Simulation summary

LDA gives the (0001) surface of hcp Li (space group P63/mmc) (15.0 Å film) a DOS near EF (about ±0.2 eV) of 0.523 states/eV per atom. PBE gives the C2 Si1 Ta1(11-20) surface (space group R3m) (4.8 Å thick) a DOS near EF (about ±0.2 eV) of 0.282 states/eV per atom. PW91 gives the MnP-type platinum monosilicide(100) surface (14.0 Å thick) a DOS near EF (about ±0.2 eV) of 0.297 states/eV per atom. LDA gives 1T-titanium(IV) selenide a DOS near EF (about ±0.2 eV) of 0.332 states/eV per atom and a mean Fermi speed of 4.293 10⁵ m/s. rSCAN gives the (0001) surface of TaGe2 (space group P6222) (11.4 Å film) a DOS near EF (about ±0.2 eV) of 0.565 states/eV per atom. PBE predicts that Nb1 O4 Ti1 (space group Cmmm) has a DOS near EF (about ±0.2 eV) of 0.596 states/eV per atom. r²SCAN predicts that the Ge1 Mo1 Si1(110) surface (space group I4mm) (11.6 Å thick) has a DOS near EF (about ±0.2 eV) of 0.493 states/eV per atom. rVV10 gives a two-dimensional (2D) nanosheet of Hf1 Se2 Ta1 Te2 (space group Pm) (1L nanosheet) a DOS near EF (about ±0.2 eV) of 0.508 states/eV per atom. optB86b-vdW predicts that a thin film exposing the (311) face of Al (aluminium) (approximately 11 Å thick, with Ag on the outermost Al sites) (remark: doubtful) has a DOS near EF (about ±0.2 eV) of 0.385 states/eV per atom. When MnSi (P213) is measured, the ordered moment is 0.4 μB (cubic B20, for Mn, 0 K). PBEsol gives FeSi-type manganese silicide a DOS near EF (about ±0.2 eV) of 0.658 states/eV per atom, a degree of spin polarisation around EF of -46.25 % and a largest on-site spin moment of 1.011 Bohr magnetons. LDA gives the Hg1 Mg1 S2(110) surface (space group P4/mmm) (13.6 Å thick) a DOS near EF (about ±0.2 eV) of 0.224 states/eV per atom. PBEsol predicts that the (110) surface of LiAg2Cd (space group Fm-3m) (6.9 Å film) (remark: doubtful) has a DOS near EF (about ±0.2 eV) of 0.381 states/eV per atom. PBE predicts that a two-dimensional (2D) nanosheet of Hf2 Se6 Ti1 (space group R-3) (thickness of 2 layers) (remark: doubtful) has a DOS near EF (about ±0.2 eV) of 0.095 states/eV per atom. PBEsol gives Ge1 Pd2 Si1 (space group Pmc2_1) a DOS near EF (about ±0.2 eV) of 0.238 states/eV per atom. PBEsol gives the Co1 Fe1 Ni1(010) surface (space group Imm2) (5.3 Å thick) a DOS near EF (about ±0.2 eV) of 1.244 states/eV per atom, a degree of spin polarisation around EF of -69.77 % and a largest on-site spin moment of 2.824 Bohr magnetons. PBEsol gives the (001) surface of WGe2 (space group I4/mmm) (4.1 Å film) a DOS near EF (about ±0.2 eV) of 1.162 states/eV per atom.